DFT results

compound & symmetry & case & theory & remark & result & observed \\
\hline
tetragonal NiIn₃ & P4₂/mnm & - & PBEsol & - & a-axis lattice constant 6.763 Å; lattice constant c 7.227 Å; mass density 8.100 g/cc; average nearest-neighbor distance 2.609 Å; shortest interatomic contact 2.583 Å & - \\
wurtzite ZnTe & P63mc & Sc substituting for Zn, 1 in 18 & LDA & doubtful: the moment doesn't fit the electron count, so bands are partly filled on this k-mesh & total spin magnetic moment of the cell 0.702 μ_B; max. atomic spin moment ms 0.435 μ_B & - \\
tetragonal Ti₂W₂CN & I-4m2 & - & r2SCAN & - & mean density of states in a window of roughly ±0.2 eV centred on EF 0.689 states/eV per atom & - \\
rhombohedral niobium(IV) sulfide & R3m & atomically thin sheet, 1 monolayer & r2SCAN+D3(BJ) & - & mean density of states in a window of roughly ±0.2 eV centred on EF 0.622 states/eV per atom & - \\
BaScAgS2Se & Cmcm & Mg substituting for Ag, 1 in 6 & vdW-DF2 & doubtful: it includes the strain energy of another functional's geometry & substitutional energy -1.82 eV & - \\
orthorhombic Hf₂MoPtSi₂ & Pmc2₁ & tin at the silicon position (site 1 of 2), 1/8 substitution & HSE06 & - & substitutional energy 1.30 eV & - \\
trigonal AuInBi & P3m1 & neutral gold-on-bismuth antisite (next to 4 Au, 3 Bi and 3 In), 36-atom cell, μi = μi(pure element) & r2SCAN & doubtful & formation energy 0.15 eV & - \\
tetragonal LaMnRuP₂ & I-4m2 & - & HSE06 & doubtful: it includes the strain energy of another functional's geometry & ΔHf -0.74 eV/atom & - \\
Ir2CoAl & P3m1 & - & mBEEF & - & mean density of states in a window of roughly ±0.2 eV centred on EF 0.853 states/eV per atom; avg. Fermi velocity vF 2.738 10⁵ m/s; spin polarization near the Fermi level -7.45 %; max. atomic spin moment ms 1.709 μ_B & - \\
trigonal Ba₂H₃Br & P-3m1 & - & r2SCAN & - & a-axis lattice constant 4.457 Å; lattice constant c 7.623 Å & a = 4.449, c = 7.545 Å (diffraction) \\
tetragonal BaPd₂P₄ & I4/mmm & (100) slab, slab thickness = 13.6 Å & r2SCAN & - & surface energy 0.56 J/m² & - \\
rhombohedral SbSe₂ & R-3m & atomically thin sheet, layer count 4 & LDA & - & mean density of states in a window of roughly ±0.2 eV centred on EF 0.592 states/eV per atom & - \\
cubic Ni₃Ga & Pm-3m & - & PBEsol & - & a-axis lattice constant 3.529 Å; mass density 9.286 g/cc; average nearest-neighbor distance 2.495 Å; avg. distance from Ni to its 12 NNs 2.495 Å & a = 3.582 Å (ordered Cu3Au type) \\
tetragonal IrNi₈ & I4/mmm & neutral iridium-on-nickel antisite (next to 1 Ir and 11 Ni), 27 atoms/cell & PBEsol & doubtful & total spin magnetic moment of the cell 15.86 μ_B & - \\
rhombohedral Zr₆NbC₇ & R-3m & - & HSE12 & - & mean density of states in a window of roughly ±0.4 eV centred on EF 0.142 states/eV per atom & - \\
orthorhombic Hf₂Ga₂Al & Fdd2 & (100) slab, slab thickness = 4.7 Å & HSE06 & - & mean density of states in a window of roughly ±0.2 eV centred on EF 0.440 states/eV per atom & - \\
orthorhombic LaYPd₂In₄ & Amm2 & (010) slab, slab thickness = 11.4 Å & PBEsol & - & computed Eg 0.00 eV & - \\
hexagonal YNi₂Ga & P6₃/mmc & - & r2SCAN & - & a-axis lattice constant 4.110 Å; lattice constant c 8.914 Å & - \\
monoclinic YTiSi₂O₇ & C2 & neutral oxygen vacancy (site 2 of 4), 33 atoms/cell & PBEsol & - & total spin magnetic moment of the cell 3 μ_B; max. atomic spin moment ms 0.716 μ_B & - \\
tetragonal Ti₂Co₂Al & P4/mbm & (100) slab, slab thickness = 10.1 Å & r2SCAN & - & computed Eg 0.00 eV & - \\
monoclinic MgCd₂Se₃ & C2/m & gallium at the cadmium position (site 1 of 3), 1/12 substitution & HSE06 & - & computed widest gap in the density of states around EF 0.564 eV; computed energy gap between occupied and unoccupied states 0.000 eV & - \\
rock-salt TaC & Fm-3m & Bi substituting for Ta, 1 in 27 & PBEsol & - & mean density of states in a window of roughly ±0.4 eV centred on EF 0.280 states/eV per atom & - \\
monoclinic manganese gallium oxide & C2/m & (110) slab, slab thickness = 8.6 Å & N12 & not the ground state & valence band maximum below the vacuum level 4.16 eV & - \\
CsAlH2 & Cmcm & - & r2SCAN & - & electron band mass 0.29 m_0 & - \\